Formula	Symmetry	Theory	Volume [Å³/atom]	measured
MgW4O12	P-42m	r2SCAN+U	13	-
Ca8InAl2	Immm, No. 71	DFT (r2SCAN)	32	-
Fe2MnSb	Fm-3m, No. 225	DFT (r2SCAN)	14	-
Y2RuZn	P4/mmm, No. 123	DFT (r2SCAN)	21	-
Ba3PbZr2O9	P-3m1, No. 164	DFT (r2SCAN)	15	-
Zr2C	P-3m1	DFT (r2SCAN)	17	-
Sr2Pd2Sn	C2/c	DFT (r2SCAN)	26	-
Mg2Si	P-62m	DFT (r2SCAN)	19	Mg2Si (Fm-3m): volume 21.22 Å³/atom (diffraction)
Ti4IrSb2	I4/mcm	DFT (r2SCAN)	20	-
Y2Mg15Zn2	R-3m, No. 166	DFT (r2SCAN)	23	-
KMnCl3	Pm-3m	r2SCAN+U	25	-
Cs2NaLi2I5	C2/m, No. 12	r2SCAN+rVV10	39	-
La2Rh3CuSi4	P-4m2	DFT (r2SCAN)	18	-
FrCmTe2	R-3m	r2SCAN+rVV10	41	-
Sc2Cr2Ge2C	I4/mmm, No. 139	DFT (r2SCAN)	16	-
Ba2ZnF6	P21/c, No. 14	DFT (r2SCAN)	17	-
Sc2Zr3Rh2	C2/m, No. 12	DFT (r2SCAN)	21	-
ZrRh4Al5	P4/mmm	DFT (r2SCAN)	14	-
Sc6SbTe2	Pnma, No. 62	DFT (r2SCAN)	24	-
SrAg2AlSi	Imm2	DFT (r2SCAN)	21	-
Ag3AsSe4	P-43m	r2SCAN+rVV10	26	-
Ca2MoN3	P-1	DFT (r2SCAN)	15	-
Sc4Mo2C3S3	C2/c, No. 15	DFT (r2SCAN)	14	-
V(SO4)2	P1, No. 1	r2SCAN+U	13	-